Calculated properties

At the hybrid DFT (HSE06) level, Al6RhNi3Nb2 [I4mm] (under 20 GPa pressure) shows a cell volume per atom of 12 Å3/atom.
At the DFT (r2SCAN) level, TaNb5Ir2 [I4/mmm] shows a cell volume per atom of 17 Å3/atom.
According to GFN1-xTB (tight binding), CuAu-ordered In0.5Ga0.5P (+1% strain applied along the [001] axis) has a cell volume per atom of 24 Å3/atom.
At the r²SCAN+D3(BJ) level, ZrNb3S5Te3 [P3m1] shows a cell volume per atom of 23 Å3/atom.
According to r²SCAN+rVV10, Rh2O3(II)-type gallium oxide (+1% strain applied along the [001] axis) has a cell volume per atom of 9 Å3/atom. When unstrained Ga2O3 (C2/m) is measured, the volume is 10.44 Å³/atom (273 K, diffraction).
According to hybrid DFT (HSE06), InRu3Mg2 [Cmmm] has a cell volume per atom of 15 Å3/atom.
At the SevenNet-l3i5+D3(BJ) (machine-learned potential) level, Be4ZnS5 [R3m] shows a cell volume per atom of 15 Å3/atom.
According to r²SCANh, Ga3InPAs3 [R3m] (+1% strain applied along the [1-100] axis) has a cell volume per atom of 23 Å3/atom.